Computed values

rhombohedral F3 Li3 Mo1 O3 in #146 by DFT-LDA → mean atomic volume 9.6 Å3/atom
tetragonal Al1 Fe5 V4 in #123 by DFT (PBEsol) → mean atomic volume 11.4 Å3/atom
hexagonal sodium peroxide in #187 by MACE-MPA-0+D3(BJ) (machine-learned potential) → mean atomic volume 13.2 Å3/atom; vs experimental value: NaO (P-62m): volume = 12.48 Å³/atom (diffraction)
monoclinic Au1 I6 Tl1 in #12 by DFT (PBEsol) → mean atomic volume 38.3 Å3/atom